DFT results

We ran MACE-MPA-0 (machine-learned potential) on Ru₂Ta₃ in #166 and found that its volume is 17 Å³/atom.
We ran r2SCAN+D3(BJ) on HfPtTe4 in P2/m and found that its volume is 29 Å³/atom.
We ran PBEsol on CoIn3 in P42/mnm (+0.8% biaxial strain in the (100) plane) and found that its volume is 20 Å³/atom. When unstrained CoIn3 (P42/mnm) is measured, the volume is 20.70 Å³/atom (diffraction).
We ran PET-OMat-S+D3(BJ) (machine-learned potential) on ordered LiTaSe₀.₅Te₁.₅ in #156 (under 2 GPa) and found that its volume is 20 Å³/atom.